Compound; Space group; System; Theory; Remark; Result; observed
ordered Ga0.5Al0.5N; Cm; -; DFT (LDA); -; calculated minimum direct energy gap 2.952 eV; -
h-boron nitride; -; initial space group P63/mmc; GFN1-xTB (tight binding); -; "Voigt–Reuss–Hill shear modulus 79.68 GPa; aggregate Young's modulus Y (VRH) 197.6 GPa; relative total energy (P-6m2 phase taken as zero) -0.34 meV atom⁻¹"; "Young's modulus = 33.8 GPa (hexagonal, ceramic, 298 K, hot-pressed, perpendicular to pressing direction); BN (cubic, F-43m): shear modulus = 409 GPa (isotropic average)"
Ca5Fe2Cd; I4/mcm; -; DFT-PBE; -; cell volume per atom 29.2 Å³ per atom; -
Ge3 Pb1 Si2; P3m1; +2.25% (0001) biaxial strain; DFT-PBE; -; calculated bandgap energy 0.00 eV; -
ordered Si0.5Ge0.5; P-6m2; ε_[11-20] = +1.6%, uniaxial; PET-OMat-S (machine-learned potential); without LO-TO splitting; ω_max(Γ) 470 cm-1; Si0.5Ge0.5 (diamond-type random alloy, Fd-3m): highest zone-centre phonon = 490 cm⁻¹ (film, 300 K, Raman scattering)
In4ScAlAs5N; P3m1; -; DFT-HSE06; -; calculated minimum direct energy gap 0.209 eV; -
zinc-blende AlAs; F-43m; -; PET-MAD-S 1.6+D3(BJ) (machine-learned potential); -; cell volume per atom 22.6 Å³ per atom; volume = 22.67 Å³/atom (diffraction)
Pb2 Se5 Sn8 Te5; Cm; -; PET-MAD-S 1.6 (machine-learned potential); -; cell volume per atom 30.8 Å³ per atom; -
ordered AlP0.25As0.75; Fmm2; -; GFN1-xTB (tight binding); -; cell volume per atom 21.5 Å³ per atom; -
Cu1 Ga1 S1 Se1; Cc; -; DFT-PBE; -; CBM effective mass 0.07 m0; -
Bi2 Ge2 S1 Te4; Cm; -; DFT-PBE; doubtful: the gap is so narrow that the bands may be inverted; CBM effective mass 0.12 m0; -
Sn3CGe2; P3m1; -; DFT (LDA); -; formation energy 0.50 eV/atom; -
Ti2InN MAX phase; -; ε_[11-20] = -2.25%, uniaxial; DFT-r2SCAN; -; "unit-cell edge length c 14.14 Å; crystal density 6.577 g/cm3; avg. NN distance rNN 2.307 Å; shortest Ti–neighbor distance in the first coordination shell 2.084 Å; longest Ti–neighbour distance in the first coordination sphere 2.108 Å; avg. transverse strain εT 0.518 %"; unstrained Ti2InN (P63/mmc): a = 3.077, c = 14.021 Å (powder, X-ray diffraction), density = 6.54 g/cm³ (theoretical density from lattice parameters)
TiS; P63/mmc; -; DFT-PBEsol; -; average DOS within approximately ±0.2 eV of the Fermi level 0.556 states/eV per atom; -
Al1 O6 Sb1 Sr2; Fm-3m; -; CHGNet 0.3.0 (machine-learned potential); -; cell volume per atom 12.2 Å³ per atom; -
Pb3 Y1; Pm-3m; -; DFT-r2SCAN; -; cell volume per atom 28.7 Å³ per atom; volume = 28.05 Å³/atom (diffraction)
CuI; P3m1; -; PET-OMat-S (machine-learned potential); doubtful: it includes the strain energy of another functional's geometry; total energy per atom referenced to the wurtzite (B4) structure 2.72 meV atom⁻¹; -
Hf2 N6 V1 Zr3; C2; -; MACE-MPA-0 (machine-learned potential); without LO-TO splitting; ω_max(Γ) 499 cm-1; -
Bi1 Sb1 Sn1 Te4; -; two-dimensional crystal, uniaxial strain of +3% in the sheet plane, transverse to the shortest primitive vector, no Poisson relaxation; DFT (LDA); -; calculated bandgap energy 0.47 eV; -
Mn1 O3 Zn2; Immm; -; PBE+U; -; cell volume per atom 10.6 Å³ per atom; -
In2 La1 O6 Y1; P3m1; -; DFT-r2SCAN; -; calculated bandgap energy 1.98 eV; -
F3 Hg1 Rb1; Pm-3m; +2% (001) biaxial strain; HSE06@PBE; -; calculated minimum direct energy gap 4.747 eV; -
Ag2 Co1 Cu2; R3m; +1.5% (0001) biaxial strain; DFT-PBE; -; net magnetic moment μ 0.33 μ_B/atom; -
Hg3 Sb1; Pmmm; external pressure of 8 GPa; SCAN; -; "average DOS within approximately ±0.2 eV of the Fermi level 0.403 states/eV per atom; ⟨vF⟩ 9.920 10⁵ m/s"; -